Calculated properties

Compound	Space group	Theory	V/N [Å3/atom]	expt.
YIn2Sn	P4/mmm	DFT (r2SCAN)	25.1	-
ZnCo2Hf	P4/mmm	DFT (r2SCAN)	13.8	-
URbBS4	P2_1/m	DFT (r2SCAN)	23.5	-
BiAg4Sr	F-43m	DFT (r2SCAN)	22.4	-
LuMn2Si2	I4/mmm	DFT (r2SCAN)	15.2	-
C10H14Br2ClN	P-1	r2SCAN+rVV10	10.5	-
C5H8LiNO4	P212121	r2SCAN+rVV10	8.3	volume = 8.83 Å³/atom (299 K, diffraction)
InPd5Se2	I4/mmm	r2SCAN+rVV10	18.1	-